* K2NiF4-type K<sub>2</sub>MgF<sub>4</sub>: r2SCAN, with faces that a learned potential relaxed and DFT didn't formation energy of a 5 nm nanoparticle from MLIP-relaxed slabs (no DFT relaxation) -3.342 eV atom⁻¹
* cubic Ac<sub>2</sub>Ti<sub>2</sub>O<sub>7</sub> in Fd-3m: r2SCAN calculated E<sub>g</sub> (direct) 3.08 eV
* Pd<sub>3</sub>Au/Ir/Ru(0001) surface: RPBE with the computational hydrogen electrode ORR overpotential 0.461 V
* LaPoF in P63/mmc, (10-12) surface: r2SCAN+rVV10 surface energy 0.73 J m-2
* tetragonal potassium aluminum tetrafluoride in P4/mbm: r2SCAN+U, at the ground state's structure estimated E<sub>CBM</sub> − E_5d for Eu²⁺ 1.38 eV
* chalcopyrite zinc germanium arsenide in I-42d: r2SCAN+D4 magnetic moment 0.00 μB per atom
* MgTe:Li (45% ZnTe, [Li] = 10^15.4 cm⁻³, growth temperature 600 °C, anion share 1): VASP (PBEsol with hybrid band edges) log₁₀ of the valence-band hole concentration in cm⁻³ 15.30, decimal logarithm of the compensation charge density in cm⁻³ 14.32, supersaturation expressed as a chemical potential difference -0.806 eV
* BaPt in Cmcm: r2SCAN volume per atom 29.6 Å3/atom [experiment: BaPt (P63/mmc): volume = 30.01 Å³/atom (293 K, diffraction)]
* SnS:Na (10% SnSe, [Na] = 10^17.8 cm⁻³, growth temperature 300 °C, anion share 0.85): our DFT code (r2SCAN) log₁₀ of the valence-band hole concentration in cm⁻³ 19.29, supersaturation expressed as a chemical potential difference -0.401 eV
* Ca2RuH6 in Fm-3m: r2SCAN shallow-donor binding energy in the hydrogenic effective-mass approximation 114.49 meV, effective donor Bohr radius a<sub>D</sub> 6.1 Å, total (electronic + ionic) dielectric constant ε<sub>0</sub> for screening of a point charge 10.9
* monoclinic Cu<sub>2</sub>Zn<sub>2</sub>S<sub>3</sub> in Cm: r2SCAN density 4.50 g/cm³, cohesive energy per atom 3.40 eV atom⁻¹
* CN-functionalized carbon face of −2.3%-strained 3C-SiC(111): PBEsol E<sub>grafting</sub> 0.902 eV per site
* Ga4As3Sb: golden rule with model ε(q) on k·p from HSE with spin-orbit coupling, exact exchange interpolated by composition log10 of the direct Auger recombination coefficient for electrons -30.90 cm⁶/s
* monoclinic K<sub>2</sub>NaInBr<sub>6</sub> in P2<sub>1</sub>/c: r2SCAN magnetic moment 0.00 μB per atom
* triclinic W<sub>3</sub>Se<sub>2</sub>Br<sub>2</sub> in P-1: r2SCAN+rVV10 calculated band-gap energy 1.67 eV
* rhombohedral Na<sub>3</sub>Er<sub>2</sub>Cl<sub>9</sub> in R32: r2SCAN (remark: 4f moments left out) magnetic moment 0.00 μB per atom
* half-Heusler FeTiTe: r2SCAN+rVV10 density 7.77 g/cm³, decomposition energy (negative if stable) 130 meV atom⁻¹, cohesive energy per atom 4.55 eV atom⁻¹
* trigonal CsAc<sub>2</sub>Te<sub>3</sub>(01-12) in P-3m1: r2SCAN surface energy 0.32 J m-2
* monoclinic K<sub>8</sub>Sb<sub>2</sub>O<sub>9</sub> in C2/m: r2SCAN magnetic moment 0.00 μB per atom
* orthorhombic CsSc<sub>4</sub>Ru<sub>2</sub>Te(0 1 0) in Cmcm: PBE workfunction 1.81 eV
* cubic BaLaMnH<sub>6</sub> in F-43m: r2SCAN volume per atom 12.1 Å3/atom
* SnSe with 10^19.6 sodium dopant atoms per cubic centimetre, synthesized at 550 °C with the anion share set to 1: HSE (33% exact exchange) defect energies in mass action log₁₀ of the valence-band hole concentration in cm⁻³ 19.63, decimal logarithm of the compensation charge density in cm⁻³ 15.81, supersaturation expressed as a chemical potential difference -0.0525 eV
* 3-fold coordinated fluorine atom in a 2 nm HfO<sub>2</sub> dielectric (1.1 nm SiO<sub>2</sub> underlayer, +0.2 V dipole): HSE06 trap levels in a multiphonon trap-assisted tunnelling and Tsu-Esaki device model log10(J<sub>gate</sub> in A/cm2) -2.48
* monoclinic sodium yttrium bromide in P2<sub>1</sub>/c: r2SCAN+rVV10 density 3.69 g/cm³, decomposition energy (negative if stable) 7 meV atom⁻¹, cohesive energy per atom 3.59 eV atom⁻¹